{"formula": "CdZnSiTe4", "sg": "Ama2, No. 40", "xc": "GGA-PBEsol", "volume [Å³/atom]": 31.4}
{"formula": "beta-quartz GeO2", "sg": "P6222", "xc": "r²SCAN", "volume [Å³/atom]": 16.4, "experimental value": "GeO2 (P42/mnm): volume = 9.23 Å³/atom (diffraction)"}
{"formula": "CsRbMnHgF6", "sg": "P4_2/mmc, No. 131", "xc": "HSEsol", "computed band gap [eV]": 0.56}
{"formula": "FeCo2NiB2", "sg": "Cm, No. 8", "xc": "GGA-PBEsol", "volume [Å³/atom]": 8.5}
{"formula": "2H-tungsten(IV) selenide", "sg": "P6_3/mmc, No. 194", "xc": "PBE0", "computed band gap [eV]": 2.16, "experimental value": "band gap = 1.2 eV (n-type)"}
{"formula": "Ga3Al", "sg": "P4/mmm", "xc": "SCAN", "density of states within about 0.2 eV of the Fermi level [states/eV per atom]": 0.344}
{"formula": "alpha-NaOH", "sg": "Cmcm", "xc": "SCAN", "mean electron mass [m_e]": 0.50}
{"formula": "InAlPAs", "sg": "R3m, No. 160", "xc": "GFN1-xTB (tight binding)", "volume [Å³/atom]": 23.6}
{"formula": "WS2", "sg": "P63/mmc", "case": "+3% uniaxial strain along [11-20]", "xc": "PET-MAD-S 1.6+D3(BJ) (machine-learned potential)", "energy relative to the unstrained cell [meV/atom]": 11.68, "uniaxial stress, positive in tension [GPa]": 6.795}
{"formula": "SrPbTi2O6", "sg": "P4/mmm, No. 123", "case": "+1.5% biaxial strain in the (001) plane", "xc": "PET-MAD-S 1.6 (machine-learned potential)", "energy relative to the unstrained cell [meV/atom]": 5.636, "mean in-plane stress, positive in tension [GPa]": 4.871}
{"formula": "Cd3In2GeO8", "sg": "Cm, No. 8", "case": "-1.5% biaxial strain in the (001) plane, other dimensions held", "xc": "GGA-PBEsol", "remark": "doubtful", "energy relative to the unstrained cell [meV/atom]": 6.373}
{"formula": "La2Co3", "sg": "Cmce", "xc": "GGA-PBEsol", "volume [Å³/atom]": 18.2, "experimental value": "volume = 19.59 Å³/atom (diffraction)"}
{"formula": "Zr3InN4", "sg": "Pm-3m, No. 221", "xc": "DFT-LDA", "volume [Å³/atom]": 11.9}
{"formula": "LiMnO2", "sg": "Fddd", "xc": "GGA-PBEsol", "net moment [μB/atom]": 0.00}
{"formula": "soda ash", "sg": "C2/m, No. 12", "case": "+2% biaxial strain in the (010) plane", "xc": "r²SCAN", "longest distance from Na to its first shell of neighbours [Å]": 3.216, "strain normal to the (010) plane [%]": -1.064}
{"formula": "Zr2Si6C5Ge3", "sg": "P3m1, No. 156", "xc": "GGA-PBE", "density of states within about 0.4 eV of the Fermi level [states/eV per atom]": 0.249}